{"compound": "Sr6Bi3IBr2", "space_group": "C2/m", "system": "+4.5% biaxial strain in the (001) plane, other dimensions held", "method": "r2SCAN+D3(BJ)", "computed minimum direct band gap [eV]": 1.228}
{"compound": "IrO2", "space_group": "P42/mnm", "system": "+1.12% shear strain between [100] and [001]", "expt.": "unstrained IrO2 (rutile, P42/mnm): highest zone-centre phonon = 752 cm⁻¹ (Raman scattering)", "method": "MACE-MPA-0 (machine-learned potential)", "remark": "without LO-TO splitting", "highest Γ-point phonon frequency [cm^-1]": 661}
{"compound": "Mg2ZnO3", "space_group": "I4/mmm", "system": "at 16 GPa", "method": "DFT-HSE06", "computed band gap [eV]": 4.8}
{"compound": "ordered Zr0.5Ti0.5Te2", "space_group": "P2/m", "method": "BEEF-vdW", "cell volume per atom [Å³ per atom]": 30}
{"compound": "CuSnTe2", "space_group": "R-3m", "method": "MACE-MPA-0 (machine-learned potential)", "bulk elastic modulus [GPa]": 48}
{"compound": "Rh5Sn", "space_group": "Cmmm", "method": "PET-OMAD-S (machine-learned potential)", "remark": "without LO-TO splitting", "highest Γ-point phonon frequency [cm^-1]": 224}
{"compound": "Cd5S2Se2Te", "space_group": "R3m", "method": "PET-OMat-S (machine-learned potential)", "remark": "without LO-TO splitting", "highest Γ-point phonon frequency [cm^-1]": 232}
{"compound": "HfTaNi4Si4", "space_group": "Cmmm", "system": "at 10 GPa", "method": "PET-OMAD-S (machine-learned potential)", "lowest zone-center optical phonon frequency (negative if imaginary) [cm^-1]": 93.35}
{"compound": "ZnTe", "space_group": "F-43m", "expt.": "band gap = 2.39 eV (2 K)", "method": "RS-DDH", "computed minimum direct band gap [eV]": 2.031}
{"compound": "orthorhombic InVO4", "system": "+0.75% shear strain between [010] and [001]", "method": "DFT-HSE06", "lowest zone-center optical phonon frequency (negative if imaginary) [cm^-1]": 109.6}
{"compound": "Zr2Pt2GaAs", "space_group": "I-42d", "method": "PET-OMat-S (machine-learned potential)", "cell volume per atom [Å³ per atom]": 20}
{"compound": "Co2CuSi2", "space_group": "P4/mbm", "method": "SCAN+rVV10", "remark": "doubtful: it includes the strain energy of another functional's geometry", "enthalpy of formation [eV atom⁻¹]": -0.4}
{"compound": "CdI2-type TiTe2", "system": "+4.5% shear strain between [1-100] and [11-20]", "method": "rVV10", "lowest zone-center optical phonon frequency (negative if imaginary) [cm^-1]": 93.91}
{"compound": "Pd2In3", "space_group": "P-3m1", "system": "-2.4% biaxial strain in the (0001) plane, other dimensions held", "method": "HSE03", "DOS near E_F (about ±0.2 eV) [states/eV per atom]": 0.237}
{"compound": "BiAlS3", "space_group": "P21/m", "method": "DFT-PBEsol", "cell volume per atom [Å³ per atom]": 23}
{"compound": "YHSe2", "space_group": "Pmn21", "method": "vdW-DF3-opt1", "bulk elastic modulus [GPa]": 28}